Calculated properties

crystal	space group	system	method	remark	result	measured
CrAl2N3	Pmmn	on the lattice of TiAl2N3	DFT-PBEsol	-	largest spin moment on one atom 2.434 μB	-
TiO2(B)	C2/m	-3% biaxial strain in the (001) plane, other dimensions held	Buckingham (force field)	-	energy relative to the unstrained cell 32.84 meV/atom; mean in-plane stress, positive in tension -16.03 GPa	-
Ag3Au	Pmmn	+2.4% uniaxial strain along [010]	PET-OMat-S (machine-learned potential)	-	energy relative to the unstrained cell 2.968 meV/atom; uniaxial stress, positive in tension 2.230 GPa	-
Cu2CaO2	I41/amd	-	DFT-PBE	doubtful	hole mass (harmonic mean over directions) 0.628 m_e	-
SnGe3Si2N8	Pm	-	DFT-r2SCAN	-	calculated smallest direct gap 2.505 eV	-
ordered Ga0.5Al0.5As	Cm	-1% biaxial strain in the (001) plane	PBE0@PBE	-	calculated smallest direct gap 2.307 eV	-
MoRu2Nb	P4mm	-	DFT-PBEsol	-	volume 15 Å³/atom	-
NaAgH2O2	Pm	-	revPBE	-	density of states within about 0.2 eV of the Fermi level 0.036 states/eV per atom	-
HfTeS2	-	2D sheet	DFT (LDA)	-	work function 4.7 eV	-
Ba2LiNaAs2	P-62m	-3% biaxial strain in the (10-10) plane	DFT-PBE	-	volume 29 Å³/atom	-
Ta2NbGe3	P-3m1	-	DFT-PBEsol	-	formation energy 0.0 eV/atom	-
chalcopyrite CdGeAs2	-	-	DFT-PBEsol	-	volume 25 Å³/atom	-
CoRuMo2Ta4	R-3m	+1% biaxial strain in the (0001) plane	DFT-PBEsol	-	lattice constant a 4.492 Å; lattice constant c 21.57 Å; density 14.22 g/cm³; mean distance to the nearest neighbour 2.675 Å; shortest distance from Co to its first shell of neighbours 2.672 Å; longest distance from Co to its first shell of neighbours 2.740 Å	-
TaTi3Si3Ge	Pm	-	DFT (LDA)	-	density of states within about 0.2 eV of the Fermi level 0.473 states/eV per atom	-
InScSi2O7	C2	+2% uniaxial strain along [010]	MACE-MPA-0 (machine-learned potential)	-	volume 12 Å³/atom	-
Ta5NbN6	Cm	-0.5% biaxial strain in the (010) plane	DFT-r2SCAN	-	density of states within about 0.4 eV of the Fermi level 0.100 states/eV per atom; energy relative to the unstrained cell 1.378 meV/atom; mean in-plane stress, positive in tension -3.514 GPa	-
Cu6Nb7	R-3m	-	SevenNet-0 (machine-learned potential)	without LO-TO splitting	highest zone-center phonon 272 cm-1	-
HfSSe	P3m1	P3m1 order with 50% unlike pairs	PBE+D3(BJ)	-	energy relative to the P3m1 order with 25% unlike pairs -2.542 meV/atom	-
SnCr3N	R-3m	-	DFT-PBE	-	density of states within about 0.4 eV of the Fermi level 0.946 states/eV per atom; largest spin moment on one atom 1.473 μB	-
w-BN	P63mc	-	DFT-PBE	without LO-TO splitting	highest zone-center phonon 1114 cm-1	BN (hexagonal, AA' stacking, P63/mmc): highest zone-centre phonon 1366 cm⁻¹ (Raman spectroscopy)
VP3O9	Cc	-	DFT-r2SCAN	-	magnetic moment 0.2 μB/atom	-
ordered In1.5Ga0.5O3	R3	-	DFT-HSE06	-	calculated smallest direct gap 2.766 eV	-
ZrCr2N3	Immm	-	DFT-PBE	-	formation energy -0.9 eV/atom	-
Nb2O2F3	C2/c	+3% biaxial strain in the (001) plane	DFT-PBEsol	doubtful	density of states within about 0.4 eV of the Fermi level 0.401 states/eV per atom; energy relative to the unstrained cell 12.54 meV/atom	-
lonsdaleite Ge	-	+1.5% shear strain between [1-100] and [0001]	DFT-HSE06	doubtful: the step to a band edge, which was taken from another method's bands, may not hold here	calculated band gap 0.0 eV	-
Co2BaP2	I4/mmm	-	DFT-PBEsol	-	density of states within about 0.2 eV of the Fermi level 0.801 states/eV per atom; spin polarisation near the Fermi level 23.59 %; largest spin moment on one atom 0.311 μB	-
InNiCo2	I4/mmm	+2.4% biaxial strain in the (001) plane	rVV10	-	density of states within about 0.2 eV of the Fermi level 1.341 states/eV per atom; mean Fermi velocity 2.164 10⁵ m/s; spin polarisation near the Fermi level -73.36 %; largest spin moment on one atom 1.351 μB; energy relative to the unstrained cell 6.205 meV/atom; mean in-plane stress, positive in tension 3.023 GPa	-
Al2Ni9Nb	P4/mmm	-	DFT-PBEsol	-	lattice constant a 3.569 Å; lattice constant c 10.55 Å; density 8.336 g/cm³; mean distance to the nearest neighbour 2.487 Å; shortest distance from Nb to its first shell of neighbours 2.524 Å; longest distance from Nb to its first shell of neighbours 2.539 Å	-
NiSi2	Fm-3m	-0.8% uniaxial strain along [001]	PET-OMAD-S (machine-learned potential)	without LO-TO splitting	highest zone-center phonon 326 cm-1	-
ordered GeS0.5Se0.5	-	2D sheet, +1% biaxial strain in its plane	DFT-HSE06	-	electron affinity 3.1 eV	-
Ag4FCl3	P4/mmm	+1% biaxial strain in the (110) plane	HSE06@PBE	-	calculated band gap 2.0 eV	-
LuBiAl2O6	P4/mmm	-	revPBE	-	calculated band gap 2.5 eV	-